Calculated properties

According to MS0, CsCl-type indium(II) selenide has a DOS within ~0.2 eV of EF of 0.334 states/eV per atom and a mean Fermi velocity ⟨vF⟩ of 8.712 10⁵ m/s.
At the SOGGA11 level, TiCr2Te2Se2 (Cm, #8) shows a DOS within ~0.2 eV of EF of 0.614 states/eV per atom, a spin polarization near EF of 37.14 % and a maximum local spin moment of 3.093 Bohr magnetons.
According to LDA, In2S2Te (R3m, #160) (-2.25% axial strain in the [0001] direction) has a DOS within ~0.2 eV of EF of 0.251 states/eV per atom.
According to rMS-RPBEl, InNi5As (P4/mmm, #123) has a DOS within ~0.2 eV of EF of 0.225 states/eV per atom.
According to r²SCAN, BiLu5Se4 (Immm, #71) (constrained to the Sc5BiSe4 lattice) has a DOS within ~0.2 eV of EF of 0.380 states/eV per atom, a G_Hill of 45.30 GPa, a modulus of elasticity (Hill average) of 120.2 GPa, a νH of 0.327, a polycrystalline longitudinal elastic wave velocity vl of 4.061 km s⁻¹ and a polycrystalline transverse sound velocity of 2.058 km s⁻¹.
According to GGA-PBEsol, MoTiHf4 (Amm2, #38) (P = 4 GPa) has a DOS within ~0.2 eV of EF of 1.263 states/eV per atom.
According to PBEsol+SOC, C38-type manganese aluminum germanide ((001) plane strained biaxially by -2.25%) has a DOS within ~0.2 eV of EF of 0.501 states/eV per atom, a maximum local spin moment of 1.900 Bohr magnetons and a maximum absolute local orbital moment of 0.020 Bohr magnetons. In the lab, unstrained MnAlGe (P4/nmm) shows an ordered moment of 1.4 μB (powder, for Mn, neutron diffraction).
At the BEEF-vdW level, BiIn5Ag2Ni2 (P3m1, #156) ((0001) plane strained biaxially by -3%) (remark: doubtful) shows a DOS within ~0.2 eV of EF of 0.462 states/eV per atom.
At the LDA level, ordered Ba0.75Sr0.25Mg (P4/mmm, #123) (+1.5% axial strain in the [001] direction) shows a DOS within ~0.2 eV of EF of 0.765 states/eV per atom and a uniaxial normal stress (compression negative) of 0.228 GPa.
According to LDA, NiRuHfSi2 (Cccm, #66) has a DOS within ~0.2 eV of EF of 0.410 states/eV per atom.
According to r2SCAN+rVV10, CdTa2Br6 (C2/m, #12) has a DOS within ~0.2 eV of EF of 0.239 states/eV per atom.
At the rev-vdW-DF2 level, ordered CdSe0.5Te0.5 (Pmmn, #59) shows a DOS within ~0.2 eV of EF of 0.354 states/eV per atom.
According to WC, PtCo3Al4 (P4/mmm) has a DOS within ~0.2 eV of EF of 0.337 states/eV per atom.
According to GGA-PBEsol, Co2MnGe (Fm-3m, #225) ((001) plane strained biaxially by -0.8%) has a DOS within ~0.2 eV of EF of 0.315 states/eV per atom, a mean Fermi velocity ⟨vF⟩ of 5.085 10⁵ m/s, a spin polarization near EF of 96.40 %, a maximum local spin moment of 2.986 Bohr magnetons, an E_strained − E_unstrained of 1.307 meV per atom and a mean in-plane stress σ∥ (positive = tensile) of -2.195 GPa. As measured, unstrained Co2MnGe (Fm-3m) has an ordered moment of 3.25 μB (for Mn, XMCD).
According to SOGGA11, MgLa2CoO6 (R-3) has a DOS within ~0.2 eV of EF of 0.593 states/eV per atom, a spin polarization near EF of -99.78 % and a maximum local spin moment of 0.746 Bohr magnetons.
According to r²SCAN, Ru3MnGe4 (R3, #146) has a DOS within ~0.2 eV of EF of 0.504 states/eV per atom, a spin polarization near EF of 23.64 % and a maximum local spin moment of 3.408 Bohr magnetons.
According to HSE, Mg2Be2ZnTe5 (R3m) (at 0.5 GPa) has a DOS within ~0.2 eV of EF of 0.144 states/eV per atom.
According to r²SCAN, Sn4CuAgNi2 (P-3m1, #164) has a DOS within ~0.2 eV of EF of 0.390 states/eV per atom, a G_Hill of 39.25 GPa, a modulus of elasticity (Hill average) of 103.9 GPa, a C11 of 140.8 GPa, a C12 of 84.97 GPa and a C13 of 70.20 GPa.
According to HSE, Sn2CdNiU2 (P-6m2, #187) has a DOS within ~0.2 eV of EF of 0.578 states/eV per atom, a spin polarization near EF of 20.06 % and a maximum local spin moment of 2.136 Bohr magnetons.
At the r²SCAN level, Pd5Ni4 (Immm) (-1% uniaxial strain along [100]) shows a DOS within ~0.2 eV of EF of 0.930 states/eV per atom, a spin polarization near EF of -69.91 %, a maximum local spin moment of 1.004 Bohr magnetons, an E_strained − E_unstrained of 0.752 meV per atom and a uniaxial normal stress (compression negative) of -1.599 GPa.
At the rVV10 level, InPd4Sn (Cmmm, #65) shows a DOS within ~0.2 eV of EF of 0.405 states/eV per atom.
At the MS-B86bl level, Ga4As3N (Pm-3m) (remark: doubtful) shows a DOS within ~0.2 eV of EF of 0.489 states/eV per atom.
At the GGA-PBEsol level, ordered MnS0.75Se0.25 (P3m1, #156) shows a DOS within ~0.2 eV of EF of 0.481 states/eV per atom, a spin polarization near EF of -52.67 % and a maximum local spin moment of 4.314 Bohr magnetons.
According to r²SCAN, Hf2TaC2 (R-3m, #166) has a DOS within ~0.2 eV of EF of 0.660 states/eV per atom.